cubic ZnBe3Te4 (P-43m) was studied in HSE06 hybrid DFT, where its calculated band gap equals 2.71 eV.
Within r2SCAN meta-GGA, trigonal RbAu3Se2 (P-3m1) is found to have a calculated band gap of 1.81 eV.
monoclinic LiFe2Co2P12 (C2/m) was studied in r2SCAN meta-GGA (remark: the magnetic order is undecided), where its largest local moment equals 0.24 μ_B, its saturation magnetic polarisation Js equals 0.02 T, its magnitude of the spin polarisation P at the Fermi energy equals 60 % and its ferromagnetic stabilization energy relative to the lowest competing magnetic order equals 1 meV per magnetic atom.
Within r2SCAN+D4, SbIO2F4 (P-1) is found to have a calculated band gap of 2.54 eV.
Within DFT (PBEsol), tetragonal YBe2B2C (I4/mmm) is found to have a formation energy from the elements of -0.26 eV/atom.
Within r2SCAN meta-GGA, tetragonal Sr3Pd2 (P4/mbm) is found to have a calculated band gap of 0.00 eV.
Within r2SCAN+rVV10, averaged at 300 K, orthorhombic In2Te3 (Pmmn) is found to have an avg. mh* of 0.57 m_e. Experimentally, In2Te3 (α (ordered, low-temperature), F-43m) has a hole mass of 1.1 m_e (approximate, from transport in intrinsic region).
Within r2SCAN meta-GGA, Cr3Pt (Pm-3n) is found to have a 1/α at 30.4 nm (TDDFT) of 18.7 nm, a 1/α at 58.4 nm (TDDFT) of 6.9 nm, a TDDFT reflectance at 30.4 nm of 0.64 % and a TDDFT reflectance at 58.4 nm of 16.7 %.
orthorhombic Rb2AgNbTe4 (Fddd) was studied in r2SCAN+rVV10, where its volume equals 37.4 Å³ per atom.
Within r2SCAN+rVV10, trigonal Au2Ga5Sb (P-3m1) is found to have a calculated band gap of 0.00 eV.
Within r2SCAN meta-GGA, orthorhombic PrTa3O9 (Cmmm) is found to have a volume of 13.9 Å³ per atom. Experimentally, PrTa3O9 (P21/m) has a volume of 12.88 Å³/atom (diffraction).
monoclinic PbNbNBr4 (C2) was studied in r2SCAN+rVV10, where its volume equals 26.6 Å³ per atom.